Computed values

When theta-TaN (space group P-6m2) is calculated with PBEsol, the length of lattice vector a is 2.923 angstrom, the c lattice constant is 2.871 angstrom, the mass per unit volume is 15.23 g/cc, the mean nearest-neighbour (NN) spacing is 2.216 angstrom, the shortest N–neighbor distance in the first coordination shell is 2.216 angstrom and the maximum distance from N to its first-shell neighbors is 2.216 angstrom. In experiments on TaN (P-6m2), a = 2.938, c = 2.883 Å (diffraction). In experiments on TaN (hexagonal, P-62m), the density is 14.1 g/cm³ (directly measured, not X-ray density). When CaGa₂SnO₆ (space group R3̄, rhombohedral) (3 GPa) is calculated with r2SCAN, the length of lattice vector a is 5.189 angstrom, the c lattice constant is 16.36 angstrom, the mass per unit volume is 5.149 g/cc and the mean nearest-neighbour (NN) spacing is 1.985 angstrom. We ran PBE on La3Fe2NiZn (space group Amm2) and found that its length of lattice vector a is 13.24 angstrom, its length of lattice vector b is 4.478 angstrom and its c lattice constant is 10.26 angstrom. When B2 nickel monoaluminide ((111) biaxial strain, ε = -1.5%) is calculated with PBE, the length of lattice vector a is 2.871 angstrom, the mass per unit volume is 6.016 g/cc, the mean nearest-neighbour (NN) spacing is 2.473 angstrom, the shortest Ni–neighbor distance in the first coordination shell is 2.473 angstrom, the maximum distance from Ni to its first-shell neighbors is 2.524 angstrom and the strain along the (111) plane normal is 0.775 %. Experimentally, unstrained NiAl (Pm-3m) has a = 2.875 Å (polycrystal, X-ray diffraction) and a density of 5.88 g/cm³ (polycrystal, 99.5% dense, field-sintered). When WTiO₄ (space group Pmmm, orthorhombic) ((100) biaxial strain, ε = +1.5%) is calculated with r2SCAN, the length of lattice vector a is 2.822 angstrom, the length of lattice vector b is 6.860 angstrom, the c lattice constant is 6.876 angstrom, the mass per unit volume is 7.378 g/cc, the mean nearest-neighbour (NN) spacing is 1.979 angstrom and the shortest W–neighbor distance in the first coordination shell is 1.960 angstrom. We ran r2SCAN on Hf₄Nb₂CN₅ (space group P3̄m1, trigonal) and found that its length of lattice vector a is 3.098 angstrom, its c lattice constant is 16.40 angstrom, its mass per unit volume is 11.96 g/cc and its mean nearest-neighbour (NN) spacing is 2.224 angstrom. We ran PBE+D3(BJ) on Sb₂Te₃ (antimony telluride) (space group R3̄m, rhombohedral) (4 GPa) and found that its length of lattice vector a is 4.171 angstrom, its c lattice constant is 29.03 angstrom, its mass per unit volume is 7.132 g/cc, its mean nearest-neighbour (NN) spacing is 2.989 angstrom, its shortest Te–neighbor distance in the first coordination shell is 2.964 angstrom and its maximum distance from Te to its first-shell neighbors is 3.087 angstrom. In the lab, Sb2Te3 (R-3m) at ambient pressure shows a = 4.268, c = 30.463 Å (powder, XRD Rietveld refinement). In the lab, Sb2Te3 (trigonal, R-3m) at ambient pressure shows a density of 6.47 g/cm³. We ran PBEsol on Nb3CN2 (space group P-3m1) (-2.4% biaxial strain in the (0001) plane) and found that its length of lattice vector a is 3.033 angstrom, its c lattice constant is 7.860 angstrom, its mass per unit volume is 8.453 g/cc, its mean nearest-neighbour (NN) spacing is 2.174 angstrom, its shortest C–neighbor distance in the first coordination shell is 2.159 angstrom and its maximum distance from C to its first-shell neighbors is 2.159 angstrom. We ran PBEsol on ferroelectric lithium tantalate (space group R3c, rhombohedral) ((112̄0) biaxial strain, ε = -2.4%) and found that its length of lattice vector a is 5.070 angstrom, its c lattice constant is 13.45 angstrom, its mass per unit volume is 7.705 g/cc, its mean nearest-neighbour (NN) spacing is 1.928 angstrom, its shortest Li–neighbor distance in the first coordination shell is 1.981 angstrom and its maximum distance from Li to its first-shell neighbors is 2.285 angstrom. In the lab, unstrained LiTaO3 (R3c) shows a = 5.153, c = 13.767 Å (powder XRD). In the lab, unstrained LiTaO3 (trigonal, R3c) shows a density of 7.45 g/cm³ (single crystal, 298 K). We ran PBE+U on Sr₂Cu₂CrO₅ (space group Immm, orthorhombic) and found that its length of lattice vector a is 3.436 angstrom, its length of lattice vector b is 4.012 angstrom and its c lattice constant is 19.00 angstrom. We ran r2SCAN on Mg2PtPd (space group Fm-3m) (+1% uniaxial strain along [111]) and found that its length of lattice vector a is 6.295 angstrom, its mass per unit volume is 9.322 g/cc, its mean nearest-neighbour (NN) spacing is 2.718 angstrom, its shortest Pt–neighbor distance in the first coordination shell is 2.719 angstrom, its maximum distance from Pt to its first-shell neighbors is 2.748 angstrom and its mean strain normal to the load axis is -0.237 %. We ran PBEsol on In₆Se₇ (space group P2₁/m, monoclinic) and found that its length of lattice vector a is 9.401 angstrom, its length of lattice vector b is 4.067 angstrom, its c lattice constant is 17.50 angstrom, its mass per unit volume is 6.270 g/cc, its mean nearest-neighbour (NN) spacing is 2.719 angstrom and its β (conventional cell) is 100.6 degrees. In experiments on it, a = 9.433 Å (on the paper's own axes). We ran PBEsol on CaGa2 (space group R-3m) (remark: doubtful) and found that its length of lattice vector a is 4.226 angstrom and its minimum nearest-neighbour distance for Ga is 2.453 angstrom. When AgLiSb₂F₁₂ (space group R3̄m, rhombohedral) (5 GPa) is calculated with PBEsol, the length of lattice vector a is 5.393 angstrom, the c lattice constant is 29.50 angstrom, the mass per unit volume is 3.931 g/cc, the mean nearest-neighbour (NN) spacing is 1.918 angstrom, the shortest F–neighbor distance in the first coordination shell is 1.890 angstrom and the maximum distance from F to its first-shell neighbors is 1.907 angstrom. We ran PBE on Sc5InN6 (space group P2/m) (+1% uniaxial strain along [010]) and found that its length of lattice vector a is 5.554 angstrom, its length of lattice vector b is 3.251 angstrom, its c lattice constant is 7.850 angstrom, its mass per unit volume is 4.963 g/cc, its mean nearest-neighbour (NN) spacing is 2.246 angstrom and its shortest N–neighbor distance in the first coordination shell is 2.208 angstrom. We ran LDA on TiNbVN₃ (space group Imm2, orthorhombic) ((100) biaxial strain, ε = +3%) and found that its length of lattice vector a is 2.896 angstrom, its length of lattice vector b is 4.338 angstrom, its c lattice constant is 9.225 angstrom, its mass per unit volume is 6.698 g/cc, its mean nearest-neighbour (NN) spacing is 2.078 angstrom and its shortest Ti–neighbor distance in the first coordination shell is 2.039 angstrom.